With r2SCAN+U, we obtain for LiIrF₄ (space group I4̄2m) an E_form of -2.09 eV per atom.
With r2SCAN, we obtain for Pt₅Ga₃ (space group Cmmm) a net magnetic moment μ of 0.00 μB/atom.
With r2SCAN+U+rVV10, we obtain for Mn(HF₂)₂ (space group Fddd) an E_form of -2.23 eV per atom.
With r2SCAN, we obtain for cubic SrSnO₃ a volume per atom of 13.4 Å³/atom. Measurements on SrSnO3 (Pnma) find a volume of 13.13 Å³/atom (diffraction).
Calculations on KSi₂N₃ (space group C2/c) with r2SCAN yield an E_form of -1.13 eV per atom.
With r2SCAN, we obtain for BaMgMnBi2 (space group P3m1) a volume per atom of 33.4 Å³/atom.
Calculations on Pb₂AlF₄ (space group I4/mmm) with r2SCAN yield a net magnetic moment μ of 0.00 μB/atom.
Calculations on LaNi4Zn (space group P-6m2) with r2SCAN yield a calculated density of 8.36 g/cm^3, an energy relative to competing phases of -1 meV per atom, an atomisation energy per atom of 4.29 eV per atom and a total density of states (TDOS) at EF of 0.67 per eV per atom.
With r2SCAN, we obtain for K₂FeO₃ (space group Cmcm) a calculated density of 2.84 g/cm^3 and an atomisation energy per atom of 4.10 eV per atom.
Calculations on WB₂ (space group Pmmn) with PBE yield a net magnetic moment μ of 0.00 μB/atom.
Calculations on Rb₂MnSe₂ (space group Ibam) with r2SCAN+rVV10 yield a net magnetic moment μ of 0.00 μB/atom.
With r2SCAN+rVV10, we obtain for Al₂Ti₃S₆Br₆ (space group P3̄1m) an E_form of -1.36 eV per atom.